Computed values

[B3LYP] B1 strontia, r2SCAN-optimized structure: theoretical band gap Eg = 5.22 eV; vs measured: band gap 5.77 eV
[r²SCANh] rock-salt calcia in Fm3̄m, r2SCAN-optimized structure: theoretical band gap Eg = 5.08 eV; vs measured: band gap 6.9 eV (rocksalt)
[HSE06 with spin-orbit coupling] CdP₄ (cadmium tetraphosphide) in P2₁/c, r2SCAN-optimized structure: theoretical band gap Eg = 1.03 eV; vs measured: optical gap 1.0 eV (monoclinic, polycrystal, 300 K, optical absorption edge)
[HSE06, corrected for spin-orbit coupling] orthorhombic ZnSb in Pbca: theoretical band gap Eg = 0.60 eV; vs measured: band gap 0.56 eV (298 K, from conductivity slope or optical absorption edge, not stated which)
[vdW-DF3-opt2] zhangpeishanite (barium fluoride chloride): theoretical band gap Eg = 5.27 eV
[B3LYP] Er2CdS4 in Fd-3m, on the r2SCAN structure (remark: 4f levels left out): theoretical band gap Eg = 2.46 eV; vs measured: band gap 1.8 eV (spinel)
[QSGW] Pd(IO₃)₂ (palladium iodate) in Pbca, based on the r²SCAN-rVV10 crystal structure: theoretical band gap Eg = 4.07 eV
[mTASK] ZrSiO₄ (zirconium orthosilicate) in I4₁/amd, r2SCAN-optimized structure: theoretical band gap Eg = 6.30 eV; vs measured: band gap 6.5 eV (body-centred tetragonal, approximate experimental value)
[HISS] AgTe₂Tl in I4̄m2, based on the r²SCAN-rVV10 crystal structure: theoretical band gap Eg = 0.00 eV; vs measured: AgTe2Tl (phase not stated): band gap 0.6 eV
[B3LYP] monoclinic silver orthovanadate, r2SCAN-optimized structure: theoretical band gap Eg = 2.46 eV
[r²SCANh] BaEr₂O₅Zn in Pnma (remark: 4f levels left out): theoretical band gap Eg = 4.52 eV
[r²SCANh] anglesite (PbSO4) in Pnma: theoretical band gap Eg = 5.50 eV
[an optimally tuned hybrid] spinel CdS₄Tm₂, r2SCAN-optimized structure (remark: 4f levels left out): theoretical band gap Eg = 2.79 eV; vs measured: band gap 2.4 eV (spinel)
[r²SCANh] CsGeI3 in R3m: theoretical band gap Eg = 1.53 eV; vs measured: band gap 1.6 eV
[r²SCAN0] corundum-type Mg4Ta2O9 in P-3c1: theoretical band gap Eg = 7.18 eV
[r2SCAN] Br₅RbSn₂ in I4/mcm: theoretical band gap Eg = 2.64 eV; vs measured: optical gap 3.2 eV (powder, optical spectroscopy)